CaSi$_{2}$ (Fm$\bar{3}$m, cubic); LAK; electronic density of states near the Fermi level (within about 0.2 eV) 0.480 states/eV per atom; energy relative to the R$\bar{3}$m phase 1071 meV per atom
SnF2 (P41212), +2% biaxial strain in the (110) plane, other dimensions held; PBE (remark: without LO-TO splitting); highest Γ-point phonon frequency 420 cm⁻¹
W3TiS7Se (P3m1); PBE+rVV10L; electronic density of states near the Fermi level (within about 0.4 eV) 0.169 states/eV per atom
TaW$_{7}$ (C2/m, monoclinic); r2SCAN; enthalpy of formation -0.1 eV/atom
Br$_{3}$CsCu$_{2}$ (Cmcm, orthorhombic), -1% uniaxial strain parallel to [010]; r2SCAN; reciprocal of the direction-averaged inverse hole effective mass 2.010 m0; strain energy 0.146 meV per atom; σ (uniaxial, tension positive) -0.098 GPa
As$_{2}$CoEuMn (I$\bar{4}$m2, tetragonal), +2.4% uniaxial strain parallel to [110]; PBEsol; lattice parameter a 3.975 Å; cell parameter along the c axis 10.37 Å; density 8.431 g cm⁻³; nearest-neighbor distance averaged over all atoms 2.467 Å; shortest bond length from Eu to its first coordination sphere 3.121 Å; maximum distance from Eu to its first-shell neighbors 3.266 Å
Al$_{2}$Ba (Fd$\bar{3}$m, cubic), at the lattice parameters of CaAl$_{2}$; PBEsol; Hill-averaged Poisson ratio 0.254; speed of sound (longitudinal, polycrystalline) 5.557 km/s; transverse elastic wave velocity in the polycrystal 3.193 km/s; Debye temperature derived from elastic moduli 383.1 K
BaSrRu2O6 (P4/mmm), -1% uniaxial strain along [110]; PBE; cell volume per atom 13 Å3/atom
AsGaInSb (P3m1, trigonal); PBE; electronic density of states near the Fermi level (within about 0.2 eV) 0.120 states/eV per atom
zinc-blende GeSi (F$\bar{4}$3m, cubic); GW (G₀W₀@PBE); theoretical minimum vertical band gap 2.139 eV
C$_{2}$SiSn (P6$_{3}$mc, hexagonal), (0001) plane strained biaxially by -0.8%; PBEsol; strain energy 2.211 meV per atom; mean biaxial stress (tension positive) -3.391 GPa
KLaO$_{6}$Ti$_{2}$ (P4/mmm, tetragonal); LDA (remark: doubtful); reciprocal of the direction-averaged inverse hole effective mass 1.110 m0
As$_{6}$B$_{5}$In (Amm2, orthorhombic); rev-vdW-DF2; lattice parameter a 7.224 Å; unit-cell parameter b 3.489 Å; cell parameter along the c axis 18.89 Å; density 4.312 g cm⁻³; nearest-neighbor distance averaged over all atoms 2.008 Å; shortest bond length from As to its first coordination sphere 1.872 Å
Cs2Sn2Cl3Br3 (P-4m2); HSE06@PBE; theoretical minimum vertical band gap 1.237 eV [measured: CsSnCl1.5Br1.5 (alloy, Pm-3m): band gap = 2.26 eV (diffuse reflectance)]
InSb (P4/mmm, tetragonal), Cmmm starting structure; r2SCAN; electronic density of states near the Fermi level (within about 0.2 eV) 0.502 states/eV per atom; average electron speed at the Fermi level 10.09 10⁵ m/s; energy relative to the P4/mmm phase 0.00 meV per atom
NbPdTaTe$_{6}$, ultrathin sheet; rVV10; electronic density of states near the Fermi level (within about 0.2 eV) 0.270 states/eV per atom